| compound | symmetry | system | functional | remark | volume [Å³ per atom] | experiment |
|---|---|---|---|---|---|---|
| MgSc₂SnO₆ | P-3m1, trigonal | - | rev-vdW-DF2 | - | 12.5 | - |
| Ruddlesden–Popper La₃Co₂O₇ | - | - | GGA-PBEsol | - | 11.9 | - |
| BaCuGa₃ | I4mm, tetragonal | (001) plane strained biaxially by +2.4% | r²SCAN | - | 21.8 | - |
| full-Heusler TiFe2Ge | Fm-3m | - | HSE | - | 11.7 | - |
| Co₂Pt | Cmcm, orthorhombic | uniaxial strain ∥ [100]: -2.4% | MEAM (force field) | - | 12.7 | - |
| Ca₃Ni₂O₆ | R-3c, rhombohedral | - | MACE-MPA-0 (machine-learned potential) | - | 11.5 | - |
| K₂AuCuTe₂ | C2/m, monoclinic | - | GGA-PBEsol | - | 34.8 | - |
| C14H14N4O4 | P-1 | at 1 GPa | r²SCAN+D3(BJ) | - | 8.6 | C14H14N4O4 (P-1) at ambient pressure: volume 9.93 Å³/atom (298 K, diffraction) |
| SmTi₂AlN | P4/mmm, tetragonal | pressurized to 3 GPa | PET-OMat-S (machine-learned potential) | - | 16.8 | - |
| Fe₂AlS₂ | I4/mmm, tetragonal | - | AM05 | - | 15.1 | - |
| CaPdGa | P2₁/c, monoclinic | (100) plane strained biaxially by +3% | GGA-PBEsol | - | 20.7 | - |
| Sr₂TeCl₂ | P-3m1, trigonal | - | rev-vdW-DF2 | - | 31.6 | - |
| Ta2W3C2N3 | Amm2 | -3% biaxial strain in the (010) plane | PET-MAD-S 1.6 (machine-learned potential) | - | 10.1 | - |
| Ta₇Co₆ mu phase | - | pressurized to 6 GPa | PET-MAD-S 1.6 (machine-learned potential) | - | 13.7 | - |
| ordered Cs₂Rb₀.₅K₀.₅Bi | P-6, hexagonal | - | GGA-PBEsol | - | 52.1 | - |
| Ba5In | P4/mmm | -1% uniaxial strain along [100] | r²SCAN | - | 56.7 | - |
| Ti₅NbIr₆ | Immm, orthorhombic | - | GGA-PBEsol | - | 14.7 | - |
| Pt₃CuAl₂ | P3m1, trigonal | - | MACE-MPA-0 (machine-learned potential) | - | 14.8 | - |
| Nb₄W₅ | P-3m1, trigonal | - | SCAN | - | 16.5 | - |
| AgIn2Sb | P4/mmm | - | MACE-MPA-0 (machine-learned potential) | - | 27.0 | - |
| ordered In₀.₁₂₅Ga₀.₆₂₅Al₀.₂₅As | C2, monoclinic | - | r²SCAN | - | 23.4 | - |
| Ge₃Si₂C | Cm, monoclinic | pressurized to 3 GPa | GFN1-xTB (tight binding) | - | 18.3 | - |
| silver gallium diselenide | Fdd2, orthorhombic | - | GGA-PBEsol | - | 24.3 | AgGaSe2 (I-42d): volume 24.26 Å³/atom (diffraction) |
| LaCdIn2Al4 | P4/mmm | -1.5% uniaxial strain along [110] | mBEEF | - | 22.9 | - |
| In3Al4P4As3 | R3m | - | GGA-PBEsol | - | 23.6 | - |
| Hf₂Pt₂GaBi | P-4m2, tetragonal | - | GGA-PBEsol | - | 20.6 | - |
| TcAgF₆ | R-3, rhombohedral | - | r²SCAN | - | 14.2 | - |
| Ti₈Fe₆IrPt | I4/mmm, tetragonal | (110) plane strained biaxially by -2% | r²SCAN | - | 13.0 | - |
| In4AsSb3 | Pc | - | r²SCAN | - | 33.5 | - |
| elemental silicon | R-3m, rhombohedral | - | r²SCAN | - | 13.9 | Si (Fd-3m): volume 20.02 Å³/atom (diffraction) |
| Ba₂BiTaO₆ | R-3, rhombohedral | uniaxial strain ∥ [11-20]: -2.4% | GGA-PBEsol | doubtful: the cells may differ in a second way, such as a distortion that only some of them made, so their differences needn't come from the stated change | 15.5 | - |
| PtPdNi₅ | Imm2, orthorhombic | - | PET-OMat-S (machine-learned potential) | - | 12.3 | - |